DFT results

DFT-PBEsol predicts that Zr2AuAl3 in R-3m has an average DOS within approximately ±0.2 eV of the Fermi level of 0.722 states/eV per atom, an arithmetic mean of the Voigt and Reuss shear moduli of 86.36 GPa, a Young's modulus (Voigt–Reuss–Hill average) of 213.4 GPa, an elastic modulus C11 of 250.0 GPa, an elastic modulus C12 of 64.68 GPa and an elastic modulus C13 of 80.09 GPa.

GFN1-xTB (tight binding) predicts that monoclinic Ge3SiC4 in Pm, No. 6 (remark: doubtful: it relaxed to a cell whose proportions differ from the given one's by over 8%) has a mean atomic volume of 12.7 A^3/atom.

DFT-PBEsol gives monoclinic InSbV2O8 in P2, No. 3 an arithmetic mean of the Voigt and Reuss shear moduli of 12.62 GPa, a Young's modulus (Voigt–Reuss–Hill average) of 27.80 GPa, a ν_VRH of 0.102, a longitudinal wave speed c_L in a polycrystal of 2.900 km/s and a transverse elastic wave velocity in the polycrystal of 1.931 km/s.

DFT-r2SCAN gives monoclinic InGaNAs in Pm, No. 6 a mean atomic volume of 19.0 A^3/atom.

DFT (LDA) gives monoclinic strontium carbonate (SrCO3) in P2_1/m, No. 11 a m_e* of 1.33 m_e.

r²SCAN+rVV10 predicts that orthorhombic NiCu in Amm2, No. 38 has a mean atomic volume of 10.8 A^3/atom.

PBEsol+SOC gives tetragonal Mn2Pd3Cu in P4/mmm, No. 123 an average DOS within approximately ±0.4 eV of the Fermi level of 0.469 states/eV per atom, a max. atomic spin moment m_s of 3.618 μ_B and a maximum absolute local orbital moment of 0.012 μ_B.

DFT-PBEsol predicts that rocksalt aluminum nitride (+1.6% uniaxial strain parallel to [111]) has a mean atomic volume of 8.4 A^3/atom. Experimentally, unstrained AlN (P63mc) has a volume of 10.43 Å³/atom (diffraction).